Simulation summary

According to DFT (PBEsol), TaRhCu2 (space group P4/mmm) (remark: without LO-TO splitting) has a highest zone-center phonon of 217 cm-1.
According to DFT-LDA, tetragonal bismuthyl bromide (space group P4/nmm) (+2.4% biaxial strain in the (001) plane) has an electron effective mass of 0.43 m_e.
According to DFT-LDA, Y4Bi3Sb (space group Pm-3m) (+4.5% shear strain between [110] and [001]) has a shear stress of 0.811 GPa.
At the optB88-vdW level, spinel tritin tetranitride shows a volume of 13.9 Å³/atom.
At the MACE-MPA-0 (machine-learned potential) level, ordered SnS1.25Se0.75 (space group R3m) shows a formation energy of -0.38 eV/atom.
At the DFT-LDA level, GeYGa3Te7 (space group P3m1) shows a density of states within about 0.4 eV of the Fermi level of 0.378 states/eV per atom.
At the DFT (PBE) level, CSi5 (space group P31m) shows a volume of 16.6 Å³/atom.
At the DFT (PBEsol) level, Ga4AlBAs6 (space group Cm) shows a density of 5.033 g/cm³, a mean distance to the nearest neighbour of 2.324 Å, a lattice constant a of 14.55 Å, a lattice constant b of 3.884 Å, a lattice constant c of 9.297 Å and a β of the conventional cell of 105.8 °.
According to PET-OMAD-S (machine-learned potential), Cs2Pd3Se4 (space group Fddd) has a formation energy of -0.74 eV/atom.
At the HSE06@PBE level, a sheet of MoSSe (+1.5% biaxial strain in its plane) shows a calculated band gap of 1.78 eV.
According to DFT (PBEsol), NbCo2 (space group P63/mmc) has a density of 9.493 g/cm³, a mean distance to the nearest neighbour of 2.476 Å, a lattice constant a of 4.717 Å, a lattice constant c of 7.655 Å and a mean distance from the Nb site to its 16 nearest neighbours of 2.789 Å.
According to RPBE, a 2D form of ordered W0.5Mo0.5Te2 (+2% biaxial strain in its plane) has an ionization potential of 4.76 eV.
At the r2SCAN meta-GGA level, ZrTa2C3 (space group C2/m) shows a density of 11.57 g/cm³, a mean distance to the nearest neighbour of 2.248 Å, a lattice constant a of 5.558 Å, a lattice constant b of 9.622 Å, a lattice constant c of 5.569 Å and a β of the conventional cell of 109.5 °.
According to PBE+D3(BJ), ZrSnS3Se (space group P3m1) (at 4.5 GPa) has a change in volume of -9.014 %.
At the DFT (PBEsol) level, tantalum digermanide (TaGe2) (space group Fddd) shows a volume of 15.9 Å³/atom. Measurements on TaGe2 (P6222) find a volume of 15.79 Å³/atom (diffraction).
At the SevenNet-0 (machine-learned potential) level, Mg4HfTiO8 (space group P2221) shows a lowest optical phonon at the zone centre (negative if imaginary) of 90.00 cm⁻¹.
According to DFT (PBE), MoRe (space group P3m1) (at 8 GPa) has a density of states within about 0.2 eV of the Fermi level of 1.114 states/eV per atom and a mean Fermi velocity of 3.752 10⁵ m/s.
According to PBE+D3(BJ), Nb2WMoS8 (space group P3m1) (+3% biaxial strain in the (0001) plane) has a volume of 18.9 Å³/atom.
According to DFT (PBE), Be9V6Mn6Cu8 (space group Fm-3m) has a lattice constant a of 11.01 Å.
According to DFT (PBE), ordered Si0.5Ge0.5 (space group P-3m1) has a shear modulus (Hill average) of 54.46 GPa, a Young's modulus (Hill average) of 131.1 GPa, an elastic constant C11 of 155.2 GPa, an elastic constant C12 of 39.53 GPa, an elastic constant C13 of 24.32 GPa and an elastic constant C33 of 176.5 GPa.
According to DFT (PBEsol), Ta2W3CN4 (space group Cm) has a calculated band gap of 0.00 eV.
According to DFT (PBEsol), MgAl (space group R-3m) (on the lattice of InAl) has a calculated band gap of 0.00 eV. When unstrained MgAl (phase not stated) is measured, the band gap is 0 eV (metallic, no gap).
At the DFT (PBE) level, ordered W0.5Mo0.5 (space group Cmmm) (+0.8% uniaxial strain along [001]) shows a longest distance from Mo to its first shell of neighbours of 2.759 Å and a mean transverse strain of -0.245 %.
At the PET-OMAD-S (machine-learned potential) level, HfZrTi2O8 (space group Pm) (+3% shear strain between [100] and [010]) shows an energy relative to the unstrained cell of 0.904 meV/atom and a shear stress of 0.536 GPa.
According to DFT (PBE), NaNO2 (space group Imm2) (+1.6% uniaxial strain along [010], other dimensions held) has an energy relative to the unstrained cell of 0.691 meV/atom and a uniaxial stress, positive in tension of 0.932 GPa.
According to LDA (VWN), β-In2Se3 (space group R-3m) has a density of states within about 0.2 eV of the Fermi level of 0.092 states/eV per atom.
At the DFT (PBEsol) level, Zn2GaAl3O8 (space group Cm) (+1% uniaxial strain along [010]) shows a volume of 10.1 Å³/atom.
According to SevenNet-l3i5 (machine-learned potential), Ba2PbSnO6 (space group P4/mmm) (+1% biaxial strain in the (001) plane) has a volume of 15.9 Å³/atom.
According to MACE-MPA-0 (machine-learned potential), InAlO3 (space group R3m) (-2.25% biaxial strain in the (10-10) plane, other dimensions held) has an energy relative to the unstrained cell of 15.12 meV/atom and a mean in-plane stress, positive in tension of -10.19 GPa.
According to PW91, W4N3 (space group I4/mmm) (on the lattice of Nb4N3) has a density of states within about 0.2 eV of the Fermi level of 0.855 states/eV per atom.
At the WC level, Cr3Ga (space group Pm-3n) shows a density of states within about 0.2 eV of the Fermi level of 0.689 states/eV per atom.
At the PET-MAD-S 1.6 (machine-learned potential) level, ScYN2 (space group P3m1) shows a bulk modulus of 116 GPa.